Calculated properties

zinc-blende PbSe by LAK -> mean atomic volume 42.2 A^3/atom; vs lab value: PbSe (Fm-3m): volume = 28.71 Å³/atom (diffraction)
Li₃TlH₈N₄ in I4̄, tetragonal by PET-OMAD-S (machine-learned potential) -> minimum optical phonon frequency ω_min at the Γ point (imaginary modes negative) 16.49 cm⁻¹
Mo₂Zr₃HfN₆ in P3̄m1, trigonal, -0.5% biaxial strain parallel to (112̄0) by DFT (PBE) -> average DOS within approximately ±0.4 eV of the Fermi level 0.414 states/eV per atom
Al₂AsSb in R3m, rhombohedral by DFT (PBE) -> mass density 3.890 g/cm³, mean nearest-neighbour (NN) spacing 2.541 angstrom, lattice parameter a 4.227 angstrom, c 20.75 angstrom, average distance from the Al site to its 4 nearest neighbors 2.592 angstrom
Al₂GaScN₄ in Cm, monoclinic by DFT (PBE) -> minimum first-shell coordination distance d_min of Al 1.889 angstrom, distance from aluminum to the furthest atom in its first coordination sphere 1.979 angstrom
baddeleyite-type HfO₂ by PW91 (remark: doubtful: it includes the strain energy of another functional's geometry) -> energy difference ΔE with respect to the fluorite structure -80.07 meV per atom
rhombohedral TiBaO₃ by CHGNet 0.3.0+D3(BJ) (machine-learned potential) -> mean atomic volume 13.1 A^3/atom; vs lab value: volume = 12.83 Å³/atom (diffraction)
MgO in P4₂/mnm, tetragonal by MACE-MPA-0 (machine-learned potential) -> mean atomic volume 12.7 A^3/atom; vs lab value: MgO (Fm-3m): volume = 9.31 Å³/atom (296 K, diffraction)
Re₂AuNaO₈ in I4̄, tetragonal, under an applied pressure of 6 GPa by DFT (PBE) -> computed electronic band gap 1.04 eV
Na2La2Zr3O10 in I4/mmm, at 2 GPa by DFT (PBEsol) -> orientationally averaged effective hole mass (harmonic average) 1.328 m₀
ZrHfPbBaO₆ in Pmmm, orthorhombic, uniaxial [010] strain of +2% by HSE06@PBE -> computed lowest direct bandgap 4.828 eV
WMo in R-3m by EAM (force field) -> energy relative to the ordered Cmmm structure 2.903 meV per atom
MoSSe in P3m1, trigonal by GFN1-xTB (tight binding) (remark: doubtful: it relaxed to a cell whose proportions differ from the given one's by over 8%) -> computed electronic band gap 0.09 eV; vs lab value: MoSSe (P3m1): optical gap = 1.68 eV (film, 1 layer, photoluminescence)
NiCoMo₂Si₂ in R3̄m, rhombohedral, +2% biaxial strain parallel to (0001) by MACE-MPA-0 (machine-learned potential) (remark: doubtful: it relaxed to a cell whose proportions differ from the given one's by over 8%) -> mean atomic volume 14.5 A^3/atom
ilmenite-type MgSnO3 in R-3, -0.5% biaxial strain in the (0001) plane by DFT (PBEsol) -> strain perpendicular to the (0001) plane 0.368 %
ZnCd₃Te₂Se₂ in Cmm2, orthorhombic, uniaxial [010] strain of -0.75% by revPBE+D3 -> computed lowest direct bandgap 0.823 eV
MoReS2Se2 in P3m1 by DFT-LDA (remark: doubtful: it includes the strain energy of another functional's geometry) -> formation energy -0.60 eV per atom
2H-ZnSe by Stillinger-Weber (force field) -> GH 27.08 GPa, Young's modulus E in the Hill approximation 71.02 GPa, c11 100.5 GPa, c12 45.30 GPa, c13 42.39 GPa, c33 103.2 GPa; vs lab value: ZnSe (F-43m): shear modulus = 29.1 GPa, Young's modulus = 70 GPa (polycrystal, CVD)
AuK₂As in Cmcm, orthorhombic, biaxially strained by +2% in the (001) plane, cell otherwise fixed by HSE06@PBE -> computed electronic band gap 1.52 eV
MoWS₄ in R3m, rhombohedral by PBE+D3(BJ) -> effective mass of electrons 0.59 m₀
LiNO₃ in R3̄c, rhombohedral, uniaxial [112̄0] strain of +1.5% by DFT (PBEsol) -> mean atomic volume 9.5 A^3/atom
AuSbO₂ in R3̄m, rhombohedral, under an applied pressure of 10 GPa by DFT (PBEsol) -> mean atomic volume 15.6 A^3/atom
zinc-blende AlAs in F4̄3m, cubic by RPBE+D4 -> mean atomic volume 22.3 A^3/atom; vs lab value: volume = 22.67 Å³/atom (diffraction)
ZnSnCd₂O₄ in Pm, monoclinic, biaxially strained by +2.4% in the (001) plane, cell otherwise fixed by PBE+D3(BJ) -> strain energy per atom 10.13 meV per atom, mean biaxial stress (tension positive) 4.454 GPa
Pb₄SeTe₃ in R3m, rhombohedral by PET-OMAD-S (machine-learned potential) -> formation energy -0.19 eV per atom
Mg2SnGeO6 in Cm by MACE-MPA-0 (machine-learned potential) -> mean atomic volume 12.2 A^3/atom
TiMgSe₃ in Cm, monoclinic by DFT (PBEsol) -> average DOS within approximately ±0.2 eV of the Fermi level 0.209 states/eV per atom
HfGeNb₂O₈ in Pmm2, orthorhombic by r2SCAN+rVV10 -> mean atomic volume 10.7 A^3/atom
Al₄PtCo₂ in Cm, monoclinic by r2SCAN meta-GGA -> average distance from the Pt site to its 14 nearest neighbors 2.758 angstrom
HfSiO₄ in R3̄m, rhombohedral, under an applied pressure of 8 GPa by DFT (PBE) (remark: doubtful) -> computed electronic band gap 3.59 eV; vs lab value: HfSiO4 (amorphous) at ambient pressure: band gap = 6.0 eV
CsCl-type SiCo in Pm-3m by revPBE -> average DOS within approximately ±0.2 eV of the Fermi level 0.803 states/eV per atom, average vF 2.547 10⁵ m/s, near-EF spin polarization -58.27 %, largest atomic spin magnetic moment 0.648 μB
Sn₄NbSc in F222, orthorhombic, +3% biaxial strain parallel to (010) by DFT (PBE) -> mean atomic volume 23.4 A^3/atom